Simulation summary

Task: estimate the DFT-r2SCAN result for Co3CuAl2 (space group P4mm).
Answer: net magnetization 0.46 Bohr magnetons per atom

Q: What does DFT-r2SCAN give for cadmium monosulfide (CdS) (space group No. 160)?
A: The E$_{form}$ is -0.83 eV per atom.
In the lab, CdS (greenockite, P63mc) shows a formation enthalpy of -161.9 kJ/mol (298.15 K).

Q: What does LDA+U give for alpha-Zn2V2O7 (space group C2/c) (+3% biaxial strain in the (001) plane)?
A: The computed minimum direct band gap is 2.986 eV.

Task: estimate the DFT-r2SCAN result for Be$_2$Zn$_2$Se$_3$S (space group No. 8) (remark: without LO-TO splitting).
Answer: ω$_{max}$(Γ) 526 cm⁻¹

Q: What does revTPSS give for the scandium indium bismuth oxide ScInBiO$_2$ (space group No. 107)?
A: The density of states within about 0.2 eV of the Fermi energy is 0.209 states/eV per atom.

Q: What does DFT (LDA) give for Au2InSn (space group I-4m2) (remark: doubtful: it includes the strain energy of another functional's geometry)?
A: The E$_{form}$ is -0.03 eV per atom.

Task: estimate the DFT-PBEsol result for BeCd$_3$S$_2$Te$_2$ (space group No. 8) (remark: doubtful).
Answer: hole effective mass m$_h$* harmonically averaged over directions 0.236 m_0

Q: What does MACE-MPA-0 (machine-learned potential) give for the potassium silver phosphide K$_3$Ag$_3$P$_2$ (space group No. 166)?
A: The lowest ω$_{opt}$(Γ) (< 0 if imaginary) is 49.56 cm⁻¹.

Task: estimate the DFT-r2SCAN result for the indium gallium aluminum phosphide In$_2$GaAlP$_4$ (space group No. 6) (-1% uniaxial strain along [010]).
Answer: volume 22.9 Å³/atom

Task: estimate the DFT-HSE06 result for the nickel palladium silicide NiPdSi$_4$ (space group No. 123).
Answer: ω$_{max}$(Γ) of the simulation cell 410.9 cm⁻¹

Task: estimate the DFT-PBEsol result for RuZn6 (space group Fm-3m) (remark: without LO-TO splitting).
Answer: ω$_{max}$(Γ) 261 cm⁻¹

Q: What does DFT-PBEsol give for KSrHgAs (space group F-43m)?
A: The lowest ω$_{opt}$(Γ) (< 0 if imaginary) is 57.59 cm⁻¹ and the refractive index difference n$_e$ − n$_o$ is 0.000.

Task: estimate the DFT-PBEsol result for gamma-CuBr (space group F-43m).
Answer: incompressibility 55 GPa
When it is measured, the bulk modulus is 38.7 GPa.

Task: estimate the DFT-r2SCAN result for argentic oxide (AgO) (space group No. 131).
Answer: volume 14.5 Å³/atom
Experimentally, AgO (C2/c) has a volume of 13.33 Å³/atom (diffraction).

Q: What does DFT-HSE06 give for Ba2RuTlO6 (space group Fm-3m) (remark: not the ground state)?
A: The computed VBM–CBM gap is 1.45 eV.

Task: estimate the DFT-PBEsol result for TlSbBr$_6$ (space group No. 12).
Answer: volume 36.7 Å³/atom